First-principles data

formula; symmetry; functional; remark; atomic volume [Å^3/atom]; experiment
Na2Ag2STe; P4mm; PET-MAD-S 1.6 (machine-learned potential); -; 22.7; -
ordered InSb0.75As0.25; P-43m, no. 215; DFT-PBEsol; -; 32.7; -
Fe; Fm-3m, no. 225; DFT-PBE; doubtful; 10.4; volume = 11.58 Å³/atom (diffraction)
Y3AlO6; Cmc21, no. 36; DFT-r2SCAN; -; 13.0; -
ordered InAs0.8Sb0.2; R3m, no. 160; DFT-PBEsol; -; 29.5; -
TiNbO4; Cm, no. 8; DFT-PBE; -; 13.0; -
IrNiSi4; R-3m; MACE-MPA-0 (machine-learned potential); -; 14.6; -
SnSiO4; Cmmm; rigid-ion Morse (force field); -; 10.1; -
Pb2HfSnO6; P4mm, no. 99; MACE-MPA-0 (machine-learned potential); -; 14.4; -
In2AlP2As; Imm2, no. 44; DFT-PBE; -; 25.3; -
PdRuSi; P-62m, no. 189; MACE-MPA-0 (machine-learned potential); -; 14.0; -
Au2As2P; C2/m, no. 12; DFT-r2SCAN; -; 21.7; -
ordered Mg0.75Zn0.25O; Pm-3m, no. 221; SevenNet-0 (machine-learned potential); -; 9.8; -
BaHgPb; C2/m, no. 12; DFT-PBEsol; -; 31.9; -
Pt2Ni3; C2/m; MEAM (force field); -; 12.6; -
Ga2BAs3; Cmc21, no. 36; MACE-MPA-0 (machine-learned potential); -; 20.1; -